DFT results

Compound & Symmetry & Case & Theory & Remark & Result & expt. \\
\hline
Cu2O & Pn-3m & -1.2% biaxial strain in the (111) plane & PBE & - & min. optical phonon freq. at Γ (imag. as negative) 67.88 cm-1 & - \\
thallium chloride & Cmcm & +1% biaxial strain parallel to (100), zero out-of-plane strain & PBE & doubtful & average electron effective mass 0.30 m_e & unstrained TlCl (CsCl structure, Pm-3m): electron mass = 0.56 m_e (polaron mass, R point) \\
α-titanium & P6$_{3}$/mmc & +0.5% axial strain in the [1$\bar{1}$00] direction & PBE & - & volume per atom 17.4 A^3/atom & unstrained Ti (P63/mmc): volume = 17.64 Å³/atom (diffraction) \\
ordered In$_{0.8}$Ga$_{0.2}$P$_{0.2}$As$_{0.8}$ & I4mm & - & rSCAN & doubtful: it includes the strain energy of another functional's geometry & E$_{form}$ -0.08 eV atom⁻¹ & - \\
calcium bromide chloride & P2/m & (001) in-plane biaxial strain of +1.2% & PBEsol & - & low-frequency dielectric constant 7.5 & - \\
Sr$_{2}$Mn$_{2}$Ni$_{5}$F$_{18}$ & P$\bar{1}$ & - & PBE+U & - & E$_{form}$ -2.88 eV atom⁻¹ & - \\
HfF$_{2}$I$_{2}$ & Cmmm & at 1.5 GPa & PBE+D3(BJ) & - & maximum first-shell bond length around fluorine 2.054 angstrom; ΔV/V$_{0}$ -5.304 % & - \\
Ge$_{2}$Pb$_{3}$C$_{3}$Sn$_{2}$ & P3m1 & - & vdW-DF-C09 & - & volume per atom 22.6 A^3/atom & - \\